Q: What does r2SCAN+D3(BJ) give for a 2D sheet of HRhS2 in Pmn21, #31 (2 layers) (remark: doubtful)?
A: The average electron effective mass is 0.25 m_0.

Q: What does PBEsol+U give for a (100)-oriented surface of high-pressure uranium trioxide (13.0 Å film)?
A: The calculated band gap is 2.47 eV.
Experimentally, bulk UO3 (phase not stated) has a band gap of 2.3 eV.

Task: estimate the HISS result for the point defect Re_{Fe} in L12 Fe3Ge (4.17% Re).
Answer: N(E) within ~0.4 eV of EF 0.314 states/eV per atom, spin polarisation near the Fermi level -8.07 %, net μ_spin per cell 67.8 μ_B and maximum site-projected spin moment 3.186 μ_B

Q: What does optB88-vdW give for CdPb3SSe3 in Imm2, #44?
A: The directional harmonic mean hole mass ⟨1/mh*⟩⁻¹ is 0.239 m_0.

Task: estimate the OFR2 result for the point defect Na_{Sr} in AuSrSbSe3 in P21/m, #11 (1 in 4) (remark: doubtful: it includes the strain energy of another functional's geometry).
Answer: energy of substitution 2.44 eV

Task: estimate the PET-OMat-S (machine-learned potential) result for CrGeO4 in I41md, #109 (remark: without LO-TO splitting).
Answer: ω_max(Γ) 735 1/cm

Task: estimate the TASK result for MnMgC2O6 in R-3, #148.
Answer: maximum site-projected spin moment 4.671 μ_B

Task: estimate the DFT-HSE06 result for the point defect Mo_{Nb} in NbHf4C4 in I4/m, #87 (1 in 4).
Answer: N(E) within ~0.4 eV of EF 0.336 states/eV per atom

Task: estimate the DFT-r2SCAN result for the neutral point defect V_{O} (site 2 of 3) in Fe2Cs4O5 in C2/c, #15 (44-atom cell) (remark: not the ground state).
Answer: net μ_spin per cell 38 μ_B and maximum site-projected spin moment 3.729 μ_B

Task: estimate the AM05 result for a (10-10)-oriented surface of Sn2NiPd in P-3m1, #164 (13.9 Å film).
Answer: N(E) within ~0.2 eV of EF 0.531 states/eV per atom

Q: What does SCAN give for the neutral point defect O_{i} in AgYNa2I6 in R3, #146 (30-atom cell)?
A: The calculated maximum gap around the Fermi energy is 2.545 eV and the calculated HOMO-LUMO gap is 2.545 eV.

Q: What does SevenNet-l3i5 (machine-learned potential) give for the neutral point defect V_{Ni} in Al4Ni2Mn in R-3m, #166 (28-atom cell, from the pure elements)?
A: The defect formation energy is 1.89 eV.

Q: What does DFT-r2SCAN give for ZrSr6O8 in Fm-3m, #225?
A: The cell parameter a is 10.16 Å.

Task: estimate the HSE06+SOC result for the point defect Au_{Ga} (site 1 of 3) in Ga7Te10 in R32, #155 (1 in 14).
Answer: calculated maximum gap around the Fermi energy 0.981 eV and maximum site-projected spin moment 0.000 μ_B

Task: estimate the PBEsol+SOC result for the point defect Au_{Mg} in trirutile-type Bi2MgO6 (1 in 4) (remark: doubtful).
Answer: net μ_spin per cell 0.938 μ_B

Task: estimate the DFT-PBEsol result for BiGaSn2In4 in P-4m2, #115.
Answer: density 7.869 g/cm3, average nearest-neighbour interatomic distance 3.190 Å, cell parameter a 5.100 Å, lattice parameter c 7.913 Å, mean separation ⟨d⟩ between indium and its 12 closest neighbors 3.355 Å and mean separation ⟨d⟩ between tin and its 12 closest neighbors 3.355 Å

Task: estimate the DFT-HSE06 result for a (110)-oriented surface of CoZr4 in Ibam, #72 (10.9 Å film).
Answer: E_vac − EF 3.09 eV

Q: What does DFT-PBEsol give for rock salt tin telluride in Fm-3m, #225?
A: The bulk modulus is 47 GPa.
In experiments on SnTe (Fm-3m), the bulk modulus is 37.8 GPa (isotropic average of measured elastic constants).

Task: estimate the DFT-r2SCAN result for a neutral O vacancy in HfGeO4 in C2/c (24-atom cell).
Answer: greatest distance moved by any host atom 0.317 Å

Task: estimate the r2SCAN-L result for hexagonal C40 titanium disilicide (remark: doubtful: it includes the strain energy of another functional's geometry).
Answer: formation enthalpy -0.41 eV/atom
When TiSi2 (Fddd) is measured, the formation enthalpy is -170 kJ/mol (give or take 0.029, by high-temperature calorimetry).

Q: What does r2SCAN+SOC give for the neutral point defect V_{Ba} in SnCuBa in P-6m2, #187 (24-atom cell, from the pure elements) (remark: doubtful: it includes the strain energy of another functional's geometry)?
A: The defect formation energy is 3.66 eV.

Q: What does DFT-HSE06 give for Bi2GaZr3Ta3 in P-62m, #189?
A: The calculated band gap is 0.00 eV.

Task: estimate the DFT-r2SCAN result for the (100) surface of Rh2ZnIn2 in P4/mbm (13.0 Å film).
Answer: E_vac − EF 4.28 eV

Q: What does LDA+U give for a (11-20)-oriented surface of rosiaite-type manganese antimonate (5.2 Å film) (remark: doubtful: the cell's symmetry or starting geometry may have kept it from a lower structure)?
A: The maximum site-projected spin moment is 3.053 μ_B.

Q: What does HSEsol give for a (100)-oriented surface of YLaMg in I4mm, #107 (9.4 Å film)?
A: The E_vac − EF is 2.97 eV.

Q: What does DFT-PBEsol give for AgBS2 in R3c?
A: The average high-frequency dielectric constant is 6.024, the strong-absorption edge at α = 10 × 10⁴ cm⁻¹ is 2.301 eV, the reflectance at 589 nm is 27.26 %, the 589 nm refractive index is 3.157, the Im(ñ) at 589 nm is 0.283 and the 193 nm refractive index is 2.166.

Task: estimate the r2SCAN+D3(BJ) result for the (110) surface of LiCdBO3 in P-1 (13.1 Å film).
Answer: ionization potential (IP) 5.36 eV

Task: estimate the BLYP result for PtNiTa4 in I422, #97.
Answer: atomic volume 17.4 Å³/atom

Q: What does DFT-PBEsol give for CoFe4Si in P4/mmm, #123?
A: The bulk modulus is 233 GPa.

Q: What does DFT-PBEsol give for NiPd2CoFe4 in P4mm, #99?
A: The N(E) within ~0.2 eV of EF is 0.850 states/eV per atom, the spin polarisation near the Fermi level is -62.91 %, the arithmetic mean of the Voigt and Reuss shear moduli is 83.53 GPa, the polycrystalline Young's modulus (Hill) is 220.5 GPa, the C11 is 325.9 GPa and the C12 is 94.50 GPa.

Task: estimate the PET-MAD-S 1.6 (machine-learned potential) result for CdZn5Te6 in Cm.
Answer: arithmetic mean of the Voigt and Reuss shear moduli 21.00 GPa, polycrystalline Young's modulus (Hill) 54.52 GPa and νH 0.298

Task: estimate the DFT-PBEsol result for the neutral point defect Zr_{i} in Zr2N2O in I4/mmm, #139 (25-atom cell) (remark: doubtful: the moment doesn't fit the electron count, so bands are partly filled on this k-mesh).
Answer: net μ_spin per cell 1.777 μ_B and maximum site-projected spin moment 0.364 μ_B